Computed values

Within HSE06, Ga2InPAs2 in P3m1 is found to have a theoretical energy gap of 0.56 eV.
Ir2La in Fd-3m (uniaxially strained by +1.2% along [110]) was studied in LDA (remark: doubtful), where its mean density of states in a window of roughly ±0.2 eV centred on EF equals 0.567 states/eV per atom.
hexagonal NiSe (at 5 GPa) was studied in SCAN, where its volume equals 14.5 Å3/atom. As measured, NiSe (P63/mmc) at ambient pressure has a volume of 15.55 Å³/atom (diffraction).
TaWGeSi3 in P4mm was studied in LDA, where its theoretical energy gap equals 0.00 eV.
PdCo in R-3m (at 4.5 GPa) was studied in PBEsol, where its volume equals 12.5 Å3/atom.
cubic MoC (at 3 GPa) was studied in PBEsol, where its K0 equals 371 GPa.
Ge7Sn in P3m1 was studied in PBE, where its volume equals 25.7 Å3/atom.
Within MACE-MPA-0 (machine-learned potential), InGa4ScN6 in P3m1 is found to have a Hill shear modulus of 56.62 GPa, a VRH Young's modulus of 147.9 GPa, an elastic stiffness constant C11 of 227.6 GPa, an elastic stiffness constant C12 of 78.06 GPa, an elastic stiffness constant C13 of 67.50 GPa and an elastic stiffness constant C33 of 261.7 GPa.
Within PBE, Mn3V3B in Fd-3m is found to have a formation energy per atom of -0.15 eV atom⁻¹.
Ga2Tl2Se3Te in P3m1 was studied in PET-OMAD-S+D3(BJ) (machine-learned potential), where its formation energy per atom equals -0.22 eV atom⁻¹.
Zn2ScAl3O8 in R-3m (-0.8% biaxial strain in the (0001) plane) was studied in rigid-ion Morse (force field), where its energy relative to the unstrained structure equals 1.588 meV per atom and its mean biaxial stress (tension positive) equals -3.214 GPa.
Within PET-MAD-S 1.6 (machine-learned potential), HfGeO4 in Cmmm is found to have a Hill shear modulus of 127.8 GPa, a VRH Young's modulus of 324.8 GPa, a Hill-averaged Poisson ratio of 0.271, an aggregate compressional wave velocity VP of 7.136 km s⁻¹, a vt (polycrystal) of 3.998 km s⁻¹ and a Debye temperature from elastic constants of 597.3 K.
Within PBE, W5ZrN6 in P-31m (uniaxially strained by +1% along [1-100]) is found to have a mean density of states in a window of roughly ±0.4 eV centred on EF of 0.435 states/eV per atom, an energy relative to the unstrained structure of 1.275 meV per atom and an applied uniaxial stress (σ > 0 for tension) of 3.950 GPa.
ZrLi2F6 in P-31m was studied in PBEsol (remark: doubtful), where its hole effective mass mh* harmonically averaged over directions equals 2.159 m₀.
BiLi2SbTe4 in Pmma was studied in LDA, where its formation energy per atom equals -0.41 eV atom⁻¹.
Within PBE, Pd3IrSi4 in P4mm is found to have a volume of 14.3 Å3/atom.
A sheet of PbBr2 was studied in PBE (remark: doubtful), where its hole effective mass mh* harmonically averaged over directions equals 2.414 m₀.
YLaO3 in P3m1 ((10-10) in-plane biaxial strain of -0.5%) was studied in SevenNet-l3i5+D3(BJ) (machine-learned potential), where its energy relative to the unstrained structure equals 0.161 meV per atom and its mean biaxial stress (tension positive) equals -0.340 GPa.
Within PBE+D3(BJ), bct In ((001) in-plane biaxial strain of +3%) is found to have a mean density of states in a window of roughly ±0.2 eV centred on EF of 0.492 states/eV per atom and an average vF of 13.72 10⁵ m/s.
GaInPAs in Pm ((100) in-plane biaxial strain of +1.5%) was studied in LDA, where its energy relative to the unstrained structure equals 4.988 meV per atom and its mean biaxial stress (tension positive) equals 2.177 GPa.
Ga2AlIn3N6 in P31m (uniaxially strained by -3% along [0001]) was studied in PBE, where its theoretical energy gap equals 0.87 eV.
PbCl2-type SnCl2 ((100) in-plane biaxial strain of +4.5%) was studied in rev-vdW-DF2 (remark: doubtful), where its average electron effective mass equals 1.18 m₀.
Within PBE+D3(BJ), In2PI in R3m (at 0.5 GPa) is found to have a relative volume change of -2.243 %.
Within PBE0, Sc3GaN4 in P-43m is found to have a theoretical energy gap of 4.06 eV.